- hexagonal CdSe, (10-10) face, 14.9 Å film: GGA-PBE ionization potential 5.63 eV; vs expt.: CdSe (P63mc): ionisation energy = 6.62 eV (photoemission)